Computed values

Calculations on Zn (R-3m) with r2SCAN yield a theoretical band gap of 0.00 eV. Experiment gives Zn (P63/mmc) a band gap of 0 eV (a metal, no gap). Calculations on Cs2ThCl6 (Fm-3m) with PBE yield a theoretical band gap of 4.83 eV. Calculations on MgHfO3 (R-3) with r2SCAN yield a theoretical band gap of 5.62 eV. Calculations on Ag2CdSI2 (Cmc2_1, orthorhombic) with HSEsol yield a theoretical band gap of 2.12 eV. With r²SCANh, we obtain for Mg3P2 (magnesium phosphide) (Pn-3m, cubic) a theoretical band gap of 1.87 eV. In the lab, Mg3P2 (Ia-3) shows a band gap of 1.6 eV (approximate value). With DD-RSH-CAM with spin-orbit coupling, we obtain for Ba4CaCdBi4 (I222, orthorhombic) a theoretical band gap of 0.72 eV. With HSE06, we obtain for K2MgZrS4 (P2/m, monoclinic) a theoretical band gap of 2.09 eV. With TASK, we obtain for MgTiN2 (R-3m, rhombohedral) a theoretical band gap of 0.93 eV. Calculations on La2CI2 (R-3m, rhombohedral) with HSE06 yield a theoretical band gap of 0.95 eV. Calculations on RhVO4 (rhodium vanadate) (Cmm2, orthorhombic) with HSE06 yield a theoretical band gap of 0.97 eV. Calculations on Cu3GaTiSe4 (P-43m) with HSE06 yield a theoretical band gap of 2.02 eV. Calculations on hexagonal K2SiF6 (P63mc) with HSE06 yield a theoretical band gap of 9.97 eV. In experiments on K2SiF6 (Fm-3m), the optical gap is 9.6 eV (powder, 7.3 K, exciton peak in synchrotron VUV luminescence excitation spectrum). With HSE06, we obtain for Ba2(CN2)Cl2 (C2/m, monoclinic) a theoretical band gap of 5.20 eV. Calculations on AgHgSBr (Pmc2_1, orthorhombic) with r2SCAN yield a theoretical band gap of 1.86 eV. With HSE06, we obtain for RbLuF4 (P4/mmm, tetragonal) a theoretical band gap of 7.84 eV. Calculations on Ra2SiS4 (Pnma, orthorhombic) with r²SCANh yield a theoretical band gap of 4.30 eV. Calculations on Li8Sb2O8(O2) (Pc, monoclinic) with HSE06 yield a theoretical band gap of 3.79 eV. Calculations on Rb2HgO2 (I4/mmm, tetragonal) with HSE06 yield a theoretical band gap of 3.52 eV. Calculations on Na3SmBr6 (R-3, rhombohedral) with HSE06 (remark: 4f levels left out) yield a theoretical band gap of 5.56 eV. With r2SCAN, we obtain for NdZr2Mn6Si6 (I4/mmm, tetragonal) (remark: 4f levels left out) a theoretical band gap of 0.00 eV. Calculations on FeCr3S6 (R3) with HSE06 yield a theoretical band gap of 1.42 eV. Calculations on TaNbO2N2 (P2_1, monoclinic) with r²SCANh yield a theoretical band gap of 2.82 eV. With r²SCAN+U, we obtain for TiNbO3 (R3c, rhombohedral) a theoretical band gap of 0.16 eV. Calculations on CsIrS2 (R-3m) with DD-r²SCANH with spin-orbit coupling yield a theoretical band gap of 2.29 eV. With r²SCANh, we obtain for NaLi3TiO4 (Fmm2, orthorhombic) a theoretical band gap of 6.20 eV. With HSE06, we obtain for Te3Cl2 (tritellurium dichloride) (P2_1/c, monoclinic) a theoretical band gap of 1.11 eV. Experiment gives it a band gap of 1.52 eV. With HSE06, we obtain for LuAgTeSe (P2_12_12_1, orthorhombic) a theoretical band gap of 1.68 eV. Calculations on LuHf3Rh2 (Fmm2, orthorhombic) with r2SCAN yield a theoretical band gap of 0.00 eV. Calculations on BaCuFeSe3 (Ama2, orthorhombic) with r2SCAN yield a theoretical band gap of 0.51 eV. Calculations on LuRh3In2 (P6/mmm, hexagonal) with r2SCAN yield a theoretical band gap of 0.00 eV. With HSEsol, we obtain for RbBaPO4 (rubidium barium phosphate) (Pnma, orthorhombic) a theoretical band gap of 7.01 eV. Calculations on AgCrS2 (silver chromium disulfide) (R-3m, rhombohedral) with HSE06 yield a theoretical band gap of 1.80 eV.